DFT results

- rock-salt AlN co-doped with 4.17 at.% Li and 8.33 at.% Ti (cation basis), stress-free, one quasi-random Al42Ti4Li2N48 cell: r2SCAN+rVV10 (remark: not checked against measurements) lattice constant a 4.062 Å
- Ca-doped polar orthorhombic ZrO2 (Pca2₁) with Ca on 3.12% of cation sites and charge-compensating vacancies on 1.56% of O sites, (111) film at +1% biaxial strain, one quasi-random Zr31CaO63 cell: DFT-LDA (remark: not checked against measurements) lattice constant a 5.235 Å, b-axis length 5.042 Å, unit-cell edge c 5.064 Å
- RP-type layered perovskite Ca3Zr2O7, (001) film at 0% biaxial strain, space group Cmc21, the ideal Ruddlesden-Popper cell's axes a ≤ b: DFT-LDA (remark: not checked against measurements) a 3.986 Å, cell length b 3.986 Å, cell parameter along the c axis 19.489 Å, cell volume divided by the number of formula units 154.85 Å3, avg. ∠M–X–M (X = anion linking MX₆ octahedra) 145.2 °
- HfO2 in the polar orthorhombic Pca2_1 structure doped with Si at 3.12% of cation sites and containing uncompensated O vacancies at 1.56% of O sites, stress-free, one quasi-random Hf31SiO63 cell: HSE06 hybrid DFT (remark: not checked against measurements) lattice constant a 5.249 Å, b-axis length 5.015 Å, unit-cell edge c 5.035 Å
- polar orthorhombic (Pca21) ZrO2 with La on 6.25% of the cation sites, compensating vacancies on 1.56% of the O sites and uncompensated vacancies on 3.12% of the O sites, stress-free, one quasi-random Zr30La2O61 cell: r2SCAN+rVV10 (remark: not checked against measurements) lattice constant a 5.286 Å, b-axis length 5.086 Å, unit-cell edge c 5.116 Å
- rock-salt Al0.67Sc0.33N with 12.5% Ge substitution and 4.17% compensating cation vacancies (both per cation site), stress-free, one quasi-random Al24Sc16Ge6N48 cell: DFT-LDA (remark: not checked against measurements) lattice constant a 4.194 Å
- titanium-doped Hf0.5Zr0.5O2 in the polar Pca2_1 phase, Ti on 6.25% of cation sites, (111) film at +2% biaxial strain, one quasi-random Hf15Zr15Ti2O64 cell: r2SCAN+rVV10 (remark: not checked against measurements) lattice constant a 5.306 Å, b-axis length 5.056 Å, unit-cell edge c 5.078 Å
- layered hexagonal (held flat) GaN with Gd on 4.17% of the cation sites, stress-free, one quasi-random Ga46Gd2N48 cell: DFT (PBEsol) (remark: not checked against measurements) lattice constant a 3.340 Å, unit-cell edge c 4.724 Å
- ZrO2 in the polar orthorhombic Pca2_1 structure doped with Sn at 3.12% of cation sites and containing uncompensated O vacancies at 3.12% of O sites, stress-free, one quasi-random Zr31SnO62 cell: r2SCAN+rVV10 (remark: not checked against measurements) lattice constant a 5.281 Å, b-axis length 5.055 Å, unit-cell edge c 5.090 Å
- B20 GaPt: r2SCAN meta-GGA a 4.920 Å; vs measured: a = 4.911 Å (chiral cubic, FeSi-type, single crystal, 300 K, single-crystal X-ray diffraction)
- rock-salt AlN co-doped with 4.17 at.% Zn and 4.17 at.% Ti (cation basis), stress-free, one quasi-random Al44Zn2Ti2N48 cell: r2SCAN+rVV10 (remark: not checked against measurements) lattice constant a 4.058 Å
- wz-GaN:Mg,Si with 16.7% Mg and 16.7% Si as percentages of all cation sites, (0001) film at +2% biaxial strain, one quasi-random Ga32Mg8Si8N48 cell: DFT-LDA (remark: not checked against measurements) lattice constant a 3.206 Å, unit-cell edge c 5.035 Å
- anatase-type TiO2, (112) film at +2% biaxial strain, space group C2/c, the ideal anatase cell's axes a ≤ b: DFT (PBEsol) (remark: not checked against measurements) a 3.780 Å, cell length b 3.780 Å, cell parameter along the c axis 9.668 Å, cell volume divided by the number of formula units 34.49 Å3, maximum lattice angle deviation from 90° 2.0 °
- YTe2 (space group P4/nmm, No. 129): r2SCAN meta-GGA (remark: without dispersion, so weakly bound layers or chains may lie too far apart) a 4.450 Å, unit-cell edge length c 8.892 Å; vs measured: a = 4.291, c = 8.912 Å (Cu2Sb type)
- GaAuLi2 (space group F-43m, No. 216): DFT (PBEsol) a 6.139 Å; vs measured: a = 6.188 Å
- layered hexagonal (held flat) Al0.67Sc0.33N with P on 8.33% of the anion sites, stress-free, one quasi-random Al32Sc16P4N44 cell: r2SCAN meta-GGA (remark: not checked against measurements) lattice constant a 3.478 Å, unit-cell edge c 4.441 Å
- polar orthorhombic (Pca21) HfO2 with 50% Zr on the cation sites, the dopants filling adjacent cation planes in turn, normal to the a axis, stress-free, Hf16Zr16O64 cell: r2SCAN+rVV10 lattice constant a 5.251 Å, b-axis length 5.039 Å, unit-cell edge c 5.062 Å
- wz-AlN:Ca,Ti with 16.7% Ca and 16.7% Ti as percentages of all cation sites, (0001) film at 0% biaxial strain, one quasi-random Al32Ca8Ti8N48 cell: DFT (PBEsol) (remark: not checked against measurements) lattice constant a 3.255 Å, unit-cell edge c 5.090 Å
- wurtzite Al0.67Sc0.33N with Y on 16.7% of the cation sites, (0001) film at +1% biaxial strain, one quasi-random Al24Sc16Y8N48 cell: DFT (PBEsol) (remark: not checked against measurements) lattice constant a 3.447 Å, unit-cell edge c 4.865 Å
- Al0.75Sc0.25N with 6.25% cation-site Hf doping compensated by 2.08% cation-site vacancies in the layered-hexagonal (h-BN-type) phase, layers held planar, stress-free, one quasi-random Al32Sc12Hf3N48 cell: r2SCAN meta-GGA (remark: not checked against measurements) lattice constant a 3.428 Å, unit-cell edge c 4.307 Å
- polar orthorhombic (Pca21) HfO2 with La on 3.12% of the cation sites and F on 1.56% of the anion sites, stress-free, one quasi-random Hf31LaO63F cell: DFT (PBEsol) (remark: not checked against measurements) lattice constant a 5.242 Å, b-axis length 5.042 Å, unit-cell edge c 5.065 Å
- rutile TiO2 with 1 Si for Ti in 8 formula units, (101) film clamped to the lattice of SnO2, space group P1, the ideal rutile cell's axes: r2SCAN+rVV10 (remark: not checked against measurements) a 4.762 Å, cell length b 4.747 Å, cell parameter along the c axis 2.886 Å, cell volume divided by the number of formula units 32.56 Å3, maximum lattice angle deviation from 90° 3.6 °
- wurtzite Al0.67Sc0.33N carrying Be on the cation sublattice at 8.33% site occupancy and O on the anion sublattice at 8.33% site occupancy, stress-free, one quasi-random Al28Sc16Be4N44O4 cell: DFT (PBEsol) (remark: not checked against measurements) lattice constant a 3.262 Å, unit-cell edge c 4.922 Å
- layer-ordered wurtzite AlN with B on 8.33% of cation sites, all in every second (0001) cation layer, stress-free, Al44B4N48 cell: r2SCAN+rVV10 (remark: not checked against measurements) lattice constant a 3.063 Å, unit-cell edge c 4.904 Å